## CaNi₄O₈ (space group R-3m, rhombohedral)
r2SCAN meta-GGA results
bulk modulus K: 108 GPa

## dolomite-type B₂O₆SnSr (space group R-3, rhombohedral)
HSE06 hybrid DFT results
enthalpy of formation: -2.5 eV atom⁻¹

## Br₃SrTl (space group Cmcm, orthorhombic)
rev-vdW-DF2 results
mean atomic volume: 35 Å3/atom

## ordered Mg₀.₂₅Cd₀.₇₅Te (space group Amm2, orthorhombic)
HSE06 hybrid DFT results
calculated minimum direct band gap: 1.91 eV

## CdIn₅O₈ (space group F-43m, cubic)
phonons alone in PBEsol, at 300 K results
electron λ_mfp(300 K): 14.2 nm

## orthorhombic NaTaO3 (space group Pnma)
r2SCAN meta-GGA results
mean atomic volume: 12 Å3/atom
measured: volume = 12.54 Å³/atom (diffraction)

## CaN₃W (space group C2/m, monoclinic)
r2SCAN meta-GGA results
density ρ: 6.10 g cm⁻³
signed distance to the hull of all other phases (positive above): 104 meV atom⁻¹
energy of cohesion: 5.68 eV atom⁻¹

## Mg4ZnO5 (space group C2/m)
HSE06 hybrid DFT results
calculated band-gap energy: 5.3 eV